DFT results

DFT-PBEsol run on Au2Cu3Al2, (001) film, about 13 Å thick (on the ordered crystal's own axes), with In for the outermost Al finished: work function = 4.23 eV
PBEsol+SOC run on Ge2Mn2Pr (100) surface in I4/mmm, t_film = 3.9 Å finished: work function = 4.05 eV
DFT-PBEsol run on Ge13Sn in Cm, point defect V_Ge^× (site 3 of 13), Ge-rich limit, 42-atom supercell (remark: doubtful) finished: E_form = 2.06 eV
DFT-PBEsol run on Al4HfZr2C6 in R3m, neutral Hf vacancy, 52-atom cell finished: average DOS within approximately ±0.4 eV of the Fermi level = 0.276 states/eV per atom
DFT-PBEsol run on BrO9V4 in Cm, middle pair finished: cell spin magnetic moment = 2 μ_B, highest spin moment of any atom = 0.477 μ_B
DFT-r2SCAN run on ZrMoS4 in P-3m1, neutral S vacancy (site 3 of 4), 48-atom cell, from the pure elements (remark: doubtful: it includes the strain energy of another functional's geometry) finished: E_form = 3.54 eV
AM05+U run on AgAu2Se4V in P-42m (remark: doubtful) finished: average electron effective mass = 2.02 m_e
DFT-r2SCAN run on Al2As7B3Ga2 in I-4m2 finished: E_form = -0.16 eV/atom
MACE-MPA-0 (machine-learned potential) run on KSbF6 in Fm-3m finished: atomic volume = 24.9 Å³ per atom
r²SCAN+rVV10 run on rhombohedral Sb2Te3 in R-3m, Bi substituting for Sb, 1 in 14 finished: calculated largest energy gap near the Fermi level = 0.295 eV, calculated E_gap (HOMO-LUMO) = 0.295 eV; vs measured: undoped Sb2Te3 (R-3m): band gap 0.28 eV
SevenNet-l3i5 (machine-learned potential) run on AgAlSe4Sn in Imma, point defect Sb_Se (next to 1 Ag, 2 Al and 1 Sn), substituted fraction x = 1/16 finished: substitution energy E_sub = 1.21 eV
DFT-r2SCAN run on As3HfLaZn in P21/m, point defect Zn_As^× (next to 1 Hf, 2 La and 3 Zn), 24-atom host supercell finished: average DOS within approximately ±0.4 eV of the Fermi level = 0.247 states/eV per atom
DFT-PBEsol run on Co2TiV13 in Imma, middle pair finished: average DOS within approximately ±0.4 eV of the Fermi level = 1.345 states/eV per atom
DFT-HSE06 run on FrLuS2 in R-3m finished: stiffness matrix element C44 = 24.94 GPa, Poisson's ratio (Hill) = 0.242, isotropic aggregate VP = 3.523 km s⁻¹, polycrystalline shear wave velocity = 2.056 km s⁻¹, Debye temperature from elastic wave velocities = 221.6 K
MACE-MPA-0 (machine-learned potential) run on AgPd5Sn3 in P63/mcm finished: E_form = -0.45 eV/atom
AM05 run on Al4AsIn4P7 in P2, point defect Sn_P (site 3 of 5), substituted fraction x = 1/14 (remark: doubtful) finished: cell spin magnetic moment = 0.078 μ_B, highest spin moment of any atom = 0.027 μ_B
DFT-PBEsol run on GaSrZn (100) surface in Imm2, t_film = 4.6 Å finished: average DOS within approximately ±0.2 eV of the Fermi level = 0.718 states/eV per atom
DFT-PBEsol run on AlCa2O6Ru in Fm-3m (remark: not the ground state; doubtful) finished: E_form = -2.37 eV/atom
DFT-r2SCAN run on CuF6Y in R-3, point defect Y_Cu^×, 32-atom host supercell finished: average outward breathing displacement of the defect's nearest neighbours = 0.235 Å, largest host-atom relaxation distance = 0.319 Å
DFT-HSE06 run on Pd2Sn (10-10) surface in P-62m, t_film = 6.4 Å finished: average DOS within approximately ±0.2 eV of the Fermi level = 0.206 states/eV per atom
DFT-r2SCAN run on ordered Ga0.625Al0.375Sb in Amm2 finished: lattice parameter a = 4.353 Å, lattice parameter b = 17.39 Å, lattice constant c = 12.29 Å
DFT-PBEsol run on La2PdPtY3 in P-1 finished: atomic volume = 27.0 Å³ per atom
DFT-HSE06 run on Al2AsGa3InSb5 in P1 finished: ΔE_mix vs. C2 Ga4Al2AsSb5 and C2 In4Al2AsSb5 = 8.647 meV atom⁻¹
DFT-r2SCAN run on GaS8Ti4 (001) surface in F-43m, t_film = 4.9 Å finished: mean NN distance = 2.324 Å, vertical distance between the film's topmost and bottommost nuclei = 2.756 Å, minimum distance between any two atoms = 2.318 Å
DFT-r2SCAN run on O8RuSr4Ti in Cmmm finished: crystallographic density Dx = 5.397 g cm⁻³, mean NN distance = 2.108 Å, lattice parameter a = 5.561 Å, lattice parameter b = 12.49 Å, lattice constant c = 5.559 Å, average distance from Ti to its 6 nearest neighbors = 1.958 Å
DFT-PBEsol run on Ag5InF8 in I-4, neutral O interstitial, 28-atom cell, from the pure elements finished: E_form = 1.46 eV
vdW-DF2 run on AuInLaSr in F-43m finished: average DOS within approximately ±0.4 eV of the Fermi level = 0.718 states/eV per atom
HISS run on Ga2Ge4Ir4Sr (001) surface in I-42m, t_film = 13.4 Å finished: average DOS within approximately ±0.2 eV of the Fermi level = 0.266 states/eV per atom
PBEsol+DMFT run on AlNb6Pt in Pm-3, point defect Ge_Al, substituted fraction x = 1/4 finished: largest paramagnetic-state d-shell local moment at long times = 0.179 μ_B, largest unscreened (instantaneous) d-shell local moment = 1.744 μ_B
DFT-r2SCAN run on BaCaGa in P4/nmm, point defect Ca_Ba^×, 24-atom host supercell finished: average DOS within approximately ±0.4 eV of the Fermi level = 1.209 states/eV per atom
r²SCAN+rVV10 run on CrLiSe2 (11-20) surface in R-3m, t_film = 11.0 Å finished: net magnetization = 0.75 μB per atom
DFT-r2SCAN run on LaAl in Cmcm, Cd substituting for Al (4-fold site), 12.5% Cd finished: lattice parameter a = 9.457 Å, lattice parameter b = 7.861 Å, lattice constant c = 5.785 Å, average bond length at the dopant site (4 nearest neighbors) = 2.850 Å, lattice volume change on a per-atom basis = 1.223 %